Mg2Ga4O2S5Cl2 (P3m1)
functional: r2SCAN+rVV10
cell volume per atom: 19 Å^3/atom

In1 Mg2 N1 (No. 194)
functional: DFT-r2SCAN
cell volume per atom: 17 Å^3/atom

Cu1 Li1 O2 (No. 12)
functional: DFT-r2SCAN
cell volume per atom: 9 Å^3/atom

Ba1 K1 O6 Ta1 Ti1 (No. 160)
functional: DFT-r2SCAN
cell volume per atom: 13 Å^3/atom

Ti2PdPb (P4/nmm)
functional: DFT-r2SCAN
cell volume per atom: 20 Å^3/atom

N1 Sc3 Zr2 (No. 194)
functional: DFT-r2SCAN
cell volume per atom: 20 Å^3/atom

N3 Ta2 (No. 115)
functional: r2SCAN-L
cell volume per atom: 10 Å^3/atom

Laves phase Mg<sub>2</sub>Cu<sub>3</sub>Si
functional: DFT-r2SCAN
cell volume per atom: 14 Å^3/atom

Co3Si4O10(OH)2 (P-1)
functional: r2SCAN+U+rVV10
cell volume per atom: 11 Å^3/atom

H13 Mn3 O17 P7 (No. 1)
functional: r2SCAN+U+rVV10
cell volume per atom: 13 Å^3/atom

O12 Sc5 Tl3 (No. 1)
functional: DFT-r2SCAN
cell volume per atom: 13 Å^3/atom

In3 Li3 S4 Se4 Zn2 (No. 11)
functional: r2SCAN+rVV10
cell volume per atom: 23 Å^3/atom

NaCa6O6(O2) (P21/c)
functional: r2SCAN+U
cell volume per atom: 13 Å^3/atom

Au3 In1 Sb2 (No. 139)
functional: DFT-r2SCAN
cell volume per atom: 23 Å^3/atom

Zn3Mo2O9 (P21/m)
functional: DFT-HSE06
cell volume per atom: 15 Å^3/atom
measured: volume 14.68 Å³/atom (diffraction)

Cl2 F4 Sr3 (No. 139)
functional: DFT-r2SCAN
cell volume per atom: 19 Å^3/atom

Ag24 Cu1 F48 Sr7 (No. 35)
functional: DFT-r2SCAN
cell volume per atom: 17 Å^3/atom

Ba2(O2)5 (C2/m)
functional: r2SCAN+rVV10
cell volume per atom: 15 Å^3/atom

N12 Rb3 Ti8 (No. 10)
functional: DFT-r2SCAN
cell volume per atom: 13 Å^3/atom

Co2SiO4 (Fd-3m)
functional: r2SCAN+U
cell volume per atom: 10 Å^3/atom
measured: Co2SiO4 (Pnma): volume 10.56 Å³/atom (diffraction)

ZnMnO3 (R-3)
functional: r2SCAN+U
cell volume per atom: 10 Å^3/atom

Mg1 Pb2 Pd2 (No. 164)
functional: DFT-r2SCAN
cell volume per atom: 22 Å^3/atom

Hf1 La2 O5 (No. 62)
functional: DFT-HSE06
cell volume per atom: 16 Å^3/atom

N5 Sc4 Ti1 (No. 139)
functional: DFT-r2SCAN
cell volume per atom: 11 Å^3/atom

Al2 La9 N5 Y1 (No. 123)
functional: DFT-r2SCAN
cell volume per atom: 24 Å^3/atom

Al4 Ba1 Ir1 Si2 (No. 123)
functional: DFT-r2SCAN
cell volume per atom: 19 Å^3/atom

Bi1 Nb1 Si1 (No. 129)
functional: DFT-r2SCAN
cell volume per atom: 20 Å^3/atom

MgGe2TeSe2 (P-3m1)
functional: r2SCAN+rVV10
cell volume per atom: 23 Å^3/atom

Cu2 Mo1 O8 W1 (No. 2)
functional: DFT-r2SCAN
cell volume per atom: 11 Å^3/atom

Cu1 Pt2 (No. 164)
functional: r2SCAN+rVV10
cell volume per atom: 14 Å^3/atom

C2 Hf1 Nb1 (No. 166)
functional: DFT-r2SCAN
cell volume per atom: 12 Å^3/atom

Br1 F1 Nb2 O11 Ta3 (No. 1)
functional: r2SCAN+D4
cell volume per atom: 16 Å^3/atom